First-principles data

Formula	Symmetry	System	Method	Refractive index at 589 nm including excitonic effects	experiment
K2NaInI4	P2/m, no. 10	-	HSE06+BSE	2.322	-
GaAl2N3	Imm2	-	HSE06+BSE	2.301	GaAl2N3 (alloy, P63mc): refractive index = 2.211 (film, along c, prism coupling at 632.8 nm)
rutile titanium(IV) oxide	-	-	HSE06+BSE	2.724	refractive index = 2.9 (rutile, larger of the two principal indices)
AlB3N4	P-43m, no. 215	at 4 GPa	HSE06+BSE	2.143	-
alpha-Ga2O3	R-3c	-2.4% biaxial strain in the (10-10) plane	HSE06+BSE	2.066	Ga2O3 (R-3c): refractive index = 2.01 (film, 269 nm, at 633 nm, spectroscopic ellipsometry)
2H-carborundum	P6_3mc, no. 186	+1.5% shear strain between [1-100] and [0001]	HSE06+BSE	2.697	unstrained SiC (2H, P63mc): refractive index = 2.6686 (at 500 nm)
CaBaSe2	R-3m, no. 166	-	HSE06+BSE	2.607	-
InAl2N3	Imm2, no. 44	-	HSE06+BSE	2.407	-
PbBiO2F	P21/m	+1.5% uniaxial strain along [001]	HSE06+BSE	2.419	-
BaAcGaO4	I4mm, no. 107	-	HSE06+BSE	2.209	-
BaSr5Si2O10	Fmm2, no. 42	-1.2% biaxial strain in the (001) plane	G0W0+BSE	1.879	-
Sr3SiO5	P-43m	-	G0W0+BSE	1.822	Sr3SiO5 (P4/ncc): refractive index = 1.795 (at 589 nm, greatest principal value)
rocksalt aluminium nitride	-	-1% biaxial strain in the (110) plane	G0W0+BSE	2.343	unstrained AlN (P63mc): refractive index = 2.15 (at 413.3 nm)
B3 beryllium telluride	-	+3.38% shear strain between [110] and [001]	HSE06+BSE	3.000	unstrained BeTe (F-43m): refractive index = 2.65 (at 589 nm)
GaAlN2	C2/m	on the lattice of ScAlN2	HSE06+BSE	2.508	-
BaLa2SnO6	R3, no. 146	+3% uniaxial strain along [0001], other dimensions held	HSE06+BSE	2.069	-
MgAl2Se2S2	P2	-	HSE06+BSE	2.379	-
AlB2N3	Imm2, no. 44	-	HSE06+BSE	2.224	-
Al5BN6	P31m	+3% uniaxial strain along [0001], other dimensions held	HSE06+BSE	2.180	-
LiZn2GaO4	I-42m, no. 121	-	HSE06+BSE	1.986	-
GaAl3N4	C2/m, no. 12	-1% biaxial strain in the (001) plane	HSE06+BSE	2.411	-
MgSe	R3m	-	HSE06+BSE	2.404	MgSe (phase not stated): refractive index = 2.42 (at 589 nm)
Ca3ZnO4	Cmmm	-	HSE06+BSE	2.055	-
MgGa2GeO6	R3, no. 146	-	HSE06+BSE	1.998	-
AlBN2	Pmc2_1, no. 26	-1.2% biaxial strain in the (100) plane	HSE06+BSE	2.264	-
BaSr3O4	Pm-3m	-2% biaxial strain in the (001) plane	HSE06+BSE	2.013	-
Cu2AgAl3O6	C2/m	-	HSE06+BSE	2.462	-
LuBiO3	R-3, no. 148	on the lattice of LaBiO3	HSE06+BSE	2.280	-
Ba2CdO3	P-3m1, no. 164	-	HSE06+BSE	2.349	-
Ba2SrCl6	P-62m, no. 189	+4.5% shear strain between [1-100] and [0001]	HSE06+BSE	1.963	-
GeClBr	Pmn21	-	HSE06+BSE	2.618	-
Ga2Si2O7	C2/m	-	HSE06+BSE	1.874	-